First-principles data

Cr2SeTe in No. 38, (100) biaxial strain, ε = -2.25%; DFT (LDA); density of electronic states g(E) within roughly 0.4 eV on either side of the Fermi level: 0.675 states/eV per atom; largest on-site spin moment: 3.612 Bohr magnetons
Sc2Ag5Al in No. 166; DFT-PBE; ρ: 7.408 g/cm³; average nearest-neighbor distance: 2.835 angstrom; length of lattice vector a: 4.701 angstrom; c-axis lattice parameter: 23.05 angstrom; mean distance between the scandium site and the 14 closest atoms: 3.072 angstrom
Hf2TiNbN4 in R3m, -2% biaxial strain in the (0001) plane; PET-OMAD-S (machine-learned potential); cell volume per atom: 10.4 Å³ per atom
Pd4GeSi3 in R3; MACE-MPA-0 (machine-learned potential); lowest Γ-point phonon frequency excluding acoustic modes (imaginary reported as negative): 69.28 cm⁻¹
FePt3 in No. 123, (001) biaxial strain, ε = +1%; DFT-PBEsol; calculated band gap E_g: 0.00 eV
t-tellurium, (0001) biaxial strain, ε = -2%; PBE+D3(BJ); cell volume per atom: 31.2 Å³ per atom; vs experiment: unstrained Te (P3121): volume 33.94 Å³/atom (diffraction)
La2AlLuO6 in No. 6; DFT-PBE (remark: doubtful); harmonic mean of the directional hole effective masses: 2.598 m₀
PbCdSe2 in P-6m2; r2SCAN+rVV10 (remark: doubtful); density of electronic states g(E) within roughly 0.2 eV on either side of the Fermi level: 0.215 states/eV per atom
spinel hafnium(IV) nitride; TPSS; cell volume per atom: 13.3 Å³ per atom; vs experiment: Hf3N4 (I-43d): volume 10.75 Å³/atom (diffraction)
Cu (copper) in No. 225; DFT-PBE; density of electronic states g(E) within roughly 0.2 eV on either side of the Fermi level: 0.307 states/eV per atom; average Fermi velocity: 10.78 10⁵ m/s; G_H: 51.52 GPa; Young's modulus (Voigt–Reuss–Hill average): 137.9 GPa; C11: 177.8 GPa; C12: 124.3 GPa; vs experiment: shear modulus 46 GPa (298 K, annealed), Young's modulus 130 GPa (fcc, 298 K), C11 168 GPa (fcc, single crystal), C12 122.1 GPa (single crystal, 298 K)
SiGe in No. 156; DFT (r2SCAN); C33: 196.0 GPa; C44: 53.71 GPa; VRH Poisson's ratio: 0.204; estimated Vickers hardness (empirical correlation): 9.423 GPa; longitudinal wave speed c_L in a polycrystal: 6.540 km s⁻¹; polycrystalline transverse sound velocity: 3.989 km s⁻¹
Li7NbO6 in No. 146; vdW-DF-cx; average electron effective mass: 2.60 m₀
ScInAl2N4 in No. 6; SevenNet-l3i5+D3(BJ) (machine-learned potential); cell volume per atom: 12.4 Å³ per atom
Pb2HfTiO6 in I4mm, at 5 GPa; DFT (r2SCAN); cell volume per atom: 12.9 Å³ per atom
Tl2BiSbTe4 in C2/m, +1.5% uniaxial strain along [100]; DFT-PBE; length of lattice vector a: 16.29 angstrom; b-axis lattice constant: 4.510 angstrom; c-axis lattice parameter: 7.831 angstrom; ρ: 7.316 g/cm³; average nearest-neighbor distance: 3.202 angstrom; minimum distance from Sb to its nearest neighbors: 3.110 angstrom
HfPtS4 in No. 10, (100) biaxial strain, ε = -3.6%; GW (G0W0 from PBE); calculated band gap E_g: 1.22 eV
cubic Laves phase LuAl2 in Fd-3m; SevenNet-l3i5 (machine-learned potential); cell volume per atom: 19.4 Å³ per atom
Ge3Sn in P-6m2; GFN1-xTB (tight binding); C44: 24.58 GPa
NbZr5N6 in No. 12; DFT-PBE; cell volume per atom: 11.9 Å³ per atom
Ge2N2O in Cmc21; DFT (r2SCAN); average electron effective mass: 0.31 m₀
NbTaTe4 in No. 187; MS2; density of electronic states g(E) within roughly 0.2 eV on either side of the Fermi level: 0.951 states/eV per atom
SrNiSe2O6 in C2/c; PBE+U; largest on-site spin moment: 1.770 Bohr magnetons
AgAuS in No. 63, (001) biaxial strain, ε = +0.75%; DFT-PBEsol; longest Ag–X distance (X = first-shell neighbor): 2.415 angstrom
L12 Fe3Pt, (001) biaxial strain, ε = +1.2%; DFT-PBEsol; magnetic moment per atom: 2.07 μB per atom; vs experiment: unstrained Fe3Pt (Cu3Au (L1_2) type, ordered, Pm-3m): saturation moment per atom 2.2 μB (extrapolated to 0 K, magnetization)
Sc2Ge2Te5 in No. 164; rev-vdW-DF2; cell volume per atom: 28.5 Å³ per atom
AlBNSb in P-6m2; vdW-DF-cx; calculated band gap E_g: 0.00 eV
Zr2Fe3Ge in No. 194, [0001] axis strained by +3%, remaining dimensions unchanged; SevenNet-0 (machine-learned potential); strain energy: 8.921 meV atom⁻¹; σ_uniaxial (tensile > 0): 6.196 GPa
AlB2-type CrB2 in P6/mmm, at 8 GPa; DFT-PBE; density of electronic states g(E) within roughly 0.2 eV on either side of the Fermi level: 0.739 states/eV per atom; average Fermi velocity: 2.895 10⁵ m/s; near-E_F spin polarization: 46.22 %; largest on-site spin moment: 0.866 Bohr magnetons; direction-averaged Drude plasma frequency: 5.524 eV; unscreened plasma energy in the basal plane: 5.131 eV; vs experiment: CrB2 (P6/mmm): ordered moment 0.5 μB (for Cr, in a cycloidal order, by neutron scattering, on a very thin sample)
Ga3AlN4 in No. 8; GFN1-xTB (tight binding); cell volume per atom: 12.8 Å³ per atom
ScLuAl2O6 in P-3m1; DFT (r2SCAN); harmonic mean of the directional hole effective masses: 1.167 m₀
Ba2TiSnO6 in P4/mmm; r2SCAN+rVV10; calculated E_g^dir: 2.386 eV
rock-salt titanium carbide, 6 GPa; DFT-PBEsol (remark: without LO-TO splitting); maximum zone-center phonon frequency (no LO-TO splitting): 563 cm⁻¹